Computed values

TlCs2SbI6 (No. 87) / G0W0 with spin-orbit coupling / computed band gap: 1.48 eV
Ba3GaS4Cl (I4/mcm) / HSE / computed band gap: 3.92 eV
CaMgPd2 intermetallic (No. 225) / GGA-PBEsol / computed band gap: 0.00 eV
sodium copper sulfide (NaCu3S) (No. 129) / r2SCAN+rVV10 / computed band gap: 0.00 eV
titanyl fluoride (No. 12) / r²SCAN / computed band gap: 3.60 eV; vs lab value: TiOF2 (cubic, Pm-3m): band gap = 2.97 eV (powder, UV-Vis diffuse reflectance)
barium bismuth indium sulfide (Ba2BiInS5) (No. 36) / DD-RSH-CAM with spin-orbit coupling / computed band gap: 2.40 eV; vs lab value: band gap = 1.55 eV (UV-vis-NIR optical absorption)
AgDy3GeS7 (No. 173) / HSE (remark: 4f levels left out) / computed band gap: 2.92 eV
Zr2GeO6 (No. 5) / r²SCAN / computed band gap: 4.12 eV
KBaN (F-43m) / r²SCAN / computed band gap: 0.85 eV
sodium thallium sulfide (NaTlS2) (No. 141) / HSE / computed band gap: 1.73 eV
matlockite (lead chloride fluoride) / DD-r2SCANH with spin-orbit coupling / computed band gap: 5.03 eV; vs lab value: band gap = 5.2 eV (single crystal, reflection spectroscopy)
Si2O3F2 (No. 43) / HSE / computed band gap: 7.96 eV
boric oxide-I / HSE / computed band gap: 8.51 eV; vs lab value: band gap = 9.0 eV (α, hexagonal)
ZrGeTe4 (No. 36) / HSE / computed band gap: 0.75 eV; vs lab value: band gap = 0.5 eV (photoresponse onset)
LiCsTeO3 (No. 160) / r2SCANh / computed band gap: 3.87 eV
SrBe3O4 (P-62c) / TASK / computed band gap: 6.50 eV
palladium zirconium telluride (Pd2ZrTe2) (No. 122) / HSE / computed band gap: 0.63 eV
SnF2 (P42/mnm) / HSE / computed band gap: 3.51 eV
SrBrO4Cl (No. 8) / GW (G0W0 from r2SCAN) / computed band gap: 4.57 eV
potassium tantalum telluride (KTaTe2) (No. 187) / DD-r2SCANH with spin-orbit coupling / computed band gap: 0.83 eV
BaAgTeF (No. 129) / HSE / computed band gap: 2.52 eV
strontium phosphide (SrP) (No. 71) / r²SCAN / computed band gap: 0.45 eV
ytterbium beryllium silicide (YbBe2Si2) (No. 139) / r²SCAN / computed band gap: 0.00 eV
rhombohedral lanthanum gallium oxide (No. 167) / HSE / computed band gap: 5.49 eV; vs lab value: LaGaO3 (orthorhombic perovskite, Pnma): band gap = 4.4 eV
cesium zinc arsenide (CsZn4As3) (No. 123) / r²SCAN / computed band gap: 0.18 eV
CsRb2Ag3As2 (R-3m) / HSE / computed band gap: 1.83 eV
LiGe2As3 (No. 9), start: r²SCAN / GW (G0W0 from r2SCAN) / computed band gap: 0.87 eV
Zr2Co intermetallic (No. 140) / r2SCAN+rVV10 / computed band gap: 0.00 eV; vs lab value: band gap = 0 eV (a metal, no gap)
SnPb2GeTe4 (No. 166) / r2SCAN+rVV10 / computed band gap: 0.53 eV
rubidium barium phosphide (RbBaP) (No. 216) / HSE / computed band gap: 1.62 eV
Pr6O7Se2 (No. 157) / HSE (remark: 4f levels left out) / computed band gap: 3.92 eV
GaKAsH (No. 156) / r²SCAN / computed band gap: 1.51 eV